Calculated properties

LDA run on vanadium silicide V₅Si in Cmmm, No. 65 (remark: doubtful: it includes the strain energy of another functional's geometry) finished: formation energy = -0.24 eV per atom
r2SCAN+SOC run on VTaNbIr intermetallic in F4̄3m, No. 216, lattice fixed to that of TiTaNbIr finished: density of states within about 0.2 eV of the Fermi level = 0.464 states/eV per atom
optB88-vdW run on PbSe₂Sn₃Te₂ in Cmmm, No. 65 finished: formation energy = -0.39 eV per atom
PET-MAD-S 1.6 (machine-learned potential) run on B3N2P in I-4m2, at 12 GPa finished: volume = 7.3 Å³ per atom
HSE06 run on AlBeInSe₂Te₂ in C2, No. 5 (remark: doubtful: it includes the strain energy of another functional's geometry) finished: energy of mixing from BeInAlSe4 and BeInAlTe4 in the I-4 structure = 14.21 meV/atom
HSE06 run on manganese cadmium telluride MnCdTe₂ in P4̄m2, No. 115 finished: density = 5.157 g/cm³, mean distance to the nearest neighbour = 2.789 Å, mean distance from Cd to its 4 nearest neighbours = 2.841 Å, mean distance from Mn to its 4 nearest neighbours = 2.772 Å
HISS+SOC run on ordered Ba₀.₅Ca₀.₅ in P6₃/mmc, No. 194 finished: density of states within about 0.2 eV of the Fermi level = 1.050 states/eV per atom, mean Fermi velocity = 2.744 10⁵ m/s
PET-OMat-S (machine-learned potential) run on ordered GaP₀.₆Sb₀.₄ in R3m, No. 160, (112̄0) in-plane biaxial strain of +1% finished: volume = 24.7 Å³ per atom
PBEsol run on Mo₂Ru intermetallic in I4/mmm, No. 139 finished: volume = 14.9 Å³ per atom
HSE06 run on As₂SiSr in I4̄2d, No. 122 finished: formation energy = -0.71 eV per atom
DD-r2SCANH run on BaSrMgMoO6 in F-43m, at 5 GPa finished: calculated band gap = 4.24 eV
PBEsol run on AlGa₂PdPt₂Ti₃ in Amm2, No. 38 finished: bulk modulus = 161 GPa
PBEsol run on Cu₂STe₂ in C2/m, No. 12, (001) in-plane biaxial strain of -3% finished: density of states within about 0.2 eV of the Fermi level = 0.521 states/eV per atom, energy relative to the unstrained cell = 5.008 meV/atom, mean in-plane stress, positive in tension = -0.942 GPa
HSE06 run on La2Pd2PBiO2 in P4mm, at 10 GPa finished: calculated band gap = 0.00 eV
PET-MAD-S 1.6 (machine-learned potential) run on WRh₂Al₃ intermetallic in P4/mmm, No. 123 finished: bulk modulus = 191 GPa
GFN1-xTB (tight binding) run on ordered Ge₀.₆₂₅Si₀.₃₇₅ in R3m, No. 160, uniaxial strain ∥ [112̄0]: +1.2% finished: energy relative to the unstrained cell = 1.043 meV/atom, uniaxial stress, positive in tension = 1.175 GPa
HSE06 run on scandium titanium nitride Sc₂TiN₃ in I4/mmm, No. 139 finished: volume = 10.5 Å³ per atom
r2SCAN run on ordered Cu₂SiS₂Te₀.₅Se₀.₅ in Cm, No. 8 (remark: doubtful) finished: hole mass (harmonic mean over directions) = 0.416 m_e
HSE06 run on CHfSeZr in P6̄m2, No. 187 finished: volume = 16.0 Å³ per atom
HSE06 run on Ti4PAsBiSb in P2/m, -3% biaxial strain in the (001) plane finished: density of states within about 0.2 eV of the Fermi level = 0.449 states/eV per atom, energy relative to the unstrained cell = 18.75 meV/atom, mean in-plane stress, positive in tension = -5.306 GPa
MACE-MPA-0 (machine-learned potential) run on Mn2Fe4Al3In3 in I4/mmm (remark: doubtful: the cell and its end members may not have kept one structure) finished: energy of mixing from MnFe2Al3 and MnFe2In3 in the P4/mmm structure = 101.9 meV/atom
vdW-DF-cx run on ZrNi₅ intermetallic in Cmmm, No. 65 (remark: doubtful: it includes the strain energy of another functional's geometry) finished: formation energy = -0.28 eV per atom [expt.: ZrNi5 (F-43m): formation enthalpy = -210 kJ/mol]
r2SCAN run on InGaZnO4 in R3m, -1.5% uniaxial strain along [11-20] (remark: without LO-TO splitting) finished: highest zone-center phonon frequency = 649 cm⁻¹
PBEsol+SOC run on silver copper aluminum oxide AgCu₂AlO₄ in I4̄2m, No. 121 finished: net magnetic moment = 0.25 μB per atom
HSE06 run on Sr₂IrZn intermetallic in Cm, No. 8 finished: calculated band gap = 0.00 eV
PBEsol run on ordered In₀.₈Ga₀.₂P in I4̄, No. 82 finished: lowest optical phonon at the zone centre (negative if imaginary) = 76.02 cm⁻¹
r2SCAN run on CuFe2IO6 in R3 finished: volume = 11.4 Å³ per atom
r2SCAN run on BiGa₂O₈Sb in Immm, No. 71, lattice fixed to that of Al₂BiSbO₈ finished: lowest optical phonon at the zone centre (negative if imaginary) = 55.31 cm⁻¹
r2SCAN-L run on Mg2Cu3Si in R-3m finished: density of states within about 0.2 eV of the Fermi level = 0.242 states/eV per atom
r2SCAN run on AuAgBi4 in P4/mmm finished: lowest optical phonon at the zone centre (negative if imaginary) = 43.35 cm⁻¹
r2SCAN run on BrCl₃KNa₂Tl in Pm, No. 6 finished: mean electron effective mass = 0.75 electron masses
r2SCAN run on lanthanum zinc germanide La₃Zn₂Ge in Cmmm, No. 65 finished: volume = 26.6 Å³ per atom